Simulation summary

cubic Li2AgIn [F-43m, #216], neutral V_{Ag} defect, 32-atom cell
functional: revTPSS
N(E) within ~0.4 eV of EF: 0.335 states/eV per atom

(110)-oriented B2 CoTi surface [Pm-3m, #221], 4.2 Å film
functional: DFT (r2SCAN)
remark: doubtful
N(E) within ~0.2 eV of EF: 0.722 states/eV per atom
spin polarization near the Fermi level: 19.50 %
max. atomic spin moment ms: 1.049 μB

(11-20)-oriented rhombohedral Li4CaMgSi2 surface [R3m, #160], 11.2 Å film
functional: DFT (PBEsol)
IP: 3.64 eV

rhombohedral germanium monosulfide [R3m, #160], two-dimensional (2D) nanosheet, 2 layers
functional: PBE0@PBE
remark: doubtful
electron affinity: 4.34 eV
experiment: GeS (Pnma): electron affinity = 4.11 eV (photoemission ionisation energy minus band gap)

orthorhombic HfZrNb2N4 [Pmm2, #25]
functional: DFT (PBEsol)
N(E) within ~0.4 eV of EF: 0.363 states/eV per atom
mixing energy relative to ZrNbN2 and HfNbN2 in the P3m1 structure: 0.352 meV atom⁻¹

(110)-oriented orthorhombic Fe3CoB2 surface [Fmm2, #42], 5.3 Å film
functional: PET-OMat-S (machine-learned potential)
specific surface energy: 2.72 J/m^2

tetragonal LaYN2 [P4/mmm, #123]
functional: DFT (r2SCAN)
density ρ: 6.343 g/cm^3
average nearest-neighbour interatomic distance: 2.557 Å
average bond length from La to its 6 closest atoms: 2.558 Å
average bond length from Y to its 6 closest atoms: 2.558 Å

Ga2Al2PN3 [Fmm2]
functional: revTPSS
remark: doubtful: it includes the strain energy of another functional's geometry
mixing energy relative to GaAlP2 and GaAlN2 in the P-4m2 structure: 168.3 meV atom⁻¹

orthorhombic Sb2SSeI2 [Pmn2_1, #31], neutral V_{S} defect, 24-atom cell
functional: PBE+D3(BJ)
mean outward displacement of first-shell atoms from the defect site: -0.166 Å
max. displacement of host atoms: 0.479 Å

(100)-oriented monoclinic indium oxide surface [C2/m, #12], 11.6 Å film
functional: DFT (PBE)
calculated E_gap: 0.78 eV
experiment: bulk In2O3 (Ia-3): band gap = 2.7 eV (300 K, indirect)

scheelite-type rubidium pertechnetate
functional: WC
calculated E_gap: 3.60 eV

alpha-cristobalite GeO2 [P41212], (001) surface, 9.1 Å film
functional: DFT (PBE)
average nearest-neighbour interatomic distance: 1.735 Å
film thickness measured between the outermost atomic centers: 8.686 Å
shortest interatomic contact: 1.639 Å

monoclinic PtPdNi2Si3Ge [Pm, #6]
functional: BLYP
N(E) within ~0.4 eV of EF: 0.321 states/eV per atom
mixing energy relative to PtPdNi2Si4 and PtPdNi2Ge4 in the Pm structure: -1.205 meV atom⁻¹

cubic strontium stannate
functional: PBE+D3
mean atomic volume: 14.0 Å³ per atom
experiment: SrSnO3 (Pnma): volume = 13.13 Å³/atom (diffraction)

orthorhombic Pt2GeSi [Pmc2_1, #26]
functional: PET-OMat-S (machine-learned potential)
ΔEf: -0.55 eV per atom

wurtzite LiF [P63mc], O substituting for F, 1 in 18
functional: r2SCAN+D3(BJ)
calculated maximum gap around the Fermi energy: 4.796 eV
calculated ε(lowest unoccupied) − ε(highest occupied): 2.109 eV
experiment: undoped LiF (Fm-3m): band gap = 13.7 eV (single crystal, optical absorption)